r2SCAN gives trigonal Ba$_{2}$IrAu in P$\bar{3}$m1, #164 a cell volume per atom of 31 A^3/atom.
PBEsol predicts that InTe in Fm-3m has a cell volume per atom of 29 A^3/atom. When it is measured, the volume is 29.22 Å³/atom (diffraction).
PBE0 gives rhombohedral ScAlCO in R$\bar{3}$m, #166 a cell volume per atom of 12 A^3/atom. When it is measured, the volume is 11.55 Å³/atom (293 K, diffraction).
r2SCAN predicts that alpha-B$_{2}$O$_{3}$ has a cell volume per atom of 9 A^3/atom. Experimentally, B2O3 (P3121) has a volume of 9.05 Å³/atom (diffraction).